Computed values

With r2SCAN+rVV10, we obtain for EuCd$_{2}$Sb$_{2}$ (space group No. 164) a net magnetization of 1.40 Bohr magnetons per atom. In the lab, it shows a saturation moment per atom of 1.39 μB (trigonal layered, CaAl2Si2 type, single crystal, 1.8 K, SQUID magnetization). With r2SCAN meta-GGA, we obtain for Ra$_{2}$GdTaO$_{6}$ (space group No. 225) an E$_{f}$ of -3.37 eV atom⁻¹.